First-principles data

According to r²SCAN, Fe5Ge2 [C2/m] has a bulk modulus of 144 GPa.

At the r²SCAN level, LiTm7Ta8C16 [P-1] shows a bulk modulus of 219 GPa.

At the r²SCAN+rVV10 level, rutile MgF2 [P42/mnm] shows a bulk modulus of 108 GPa. Measurements on MgF2 (P42/mnm) find a bulk modulus of 101.9 GPa (298 K, ultrasonic pulse superposition).

At the r²SCAN level, Sc5Pt4Si6 [Immm] shows a bulk modulus of 146 GPa.

According to r²SCAN+rVV10, Gd3InO [Pm-3m] has a bulk modulus of 86 GPa.

According to r²SCAN, ScAg2Cd [Fm-3m] has a bulk modulus of 92 GPa.

According to r²SCAN+rVV10, NaCl-type ScS has a bulk modulus of 110 GPa.

At the r²SCAN level, Ti2Zn3 [P4/m] shows a bulk modulus of 109 GPa.